First-principles data

Task: estimate the vdW-DF-C09 result for monoclinic NbAs2 in C2/m (remark: doubtful).
Answer: density of states within about 0.2 eV of the Fermi energy 0.091 states/eV per atom

Q: What does GGA-PBEsol give for tetragonal TiZrSr2O6 in I4/m (under biaxial strain of +3% in the (110) plane)?
A: The c is 8.327 Å, the mass per unit volume is 5.115 g/cm^3, the average nearest-neighbor distance ⟨dNN⟩ is 2.123 Å, the shortest bond length from O to its first coordination sphere is 1.924 Å, the longest O bond length in the first coordination shell is 2.131 Å and the relative change in the (110) interplanar spacing is -1.593 %.

Q: What does GGA-PBEsol give for cubic Ti2EuSrO6 in Fm-3m (under 3 GPa)?
A: The DOS at the Fermi level is 0.420 states/eV per atom, the spin polarization near EF is 64.50 % and the max. atomic spin moment ms is 6.465 μB.

Q: What does LAK give for FeO in Fm-3m (-0.5% biaxial strain in the (001) plane)?
A: The magnetization M is 2.00 μ_B/atom.

Task: estimate the GGA-PBEsol result for orthorhombic MgLiN.
Answer: formation energy -0.73 eV per atom

Task: estimate the SevenNet-l3i5 (machine-learned potential) result for Mg4Cd3O7 in R-3m.
Answer: mean atomic volume 11.3 Å3/atom

Q: What does GGA-PBEsol give for orthorhombic Ga2ZnS4 in Aem2?
A: The mean atomic volume is 20.6 Å3/atom.

Task: estimate the r2SCANh result for trigonal TiSiC2 in P3m1 (under 6 GPa).
Answer: computed bandgap energy 1.93 eV

Q: What does HSEsol give for trigonal NbHf4CrN6 in P-3m1?
A: The max. atomic spin moment ms is 2.425 μB.

Task: estimate the MACE-MPA-0 (machine-learned potential) result for monoclinic Ga2InAlO6 in Cm.
Answer: formation energy -2.14 eV per atom

Task: estimate the GGA-PBE result for body-centered cubic Nb (under biaxial strain of -0.75% in the (001) plane).
Answer: mean atomic volume 18.0 Å3/atom
Experiment gives unstrained Nb (Im-3m) a volume of 17.98 Å³/atom (diffraction).

Q: What does LDA (VWN) give for PtCuAl in Imm2?
A: The density of states within about 0.2 eV of the Fermi energy is 0.297 states/eV per atom and the average Fermi velocity is 9.103 10⁵ m/s.